AsPO4 (Pnma): theory against experiment

Volume. Calculations give 12.93 Å³/atom with MACE-MPA-0+D3(BJ) (machine-learned potential), 12.44 Å³/atom with HSE06+D3, 12.53 Å³/atom with r2SCAN+D4, 12.6 Å³/atom with SevenNet-l3i5+D3(BJ) (machine-learned potential), 12.96 Å³/atom with SevenNet-0+D3(BJ) (machine-learned potential), 12.39 Å³/atom with r2SCAN+D3(BJ), 12.52 Å³/atom with rev-vdW-DF2, 11.52 Å³/atom with LDA, 12.77 Å³/atom with PBE+D3(BJ), 12.45 Å³/atom with PET-MAD-S 1.6+D3(BJ) (machine-learned potential) and 12.39 Å³/atom with r2SCAN+rVV10. Experiment gives 12.71 Å³/atom (diffraction).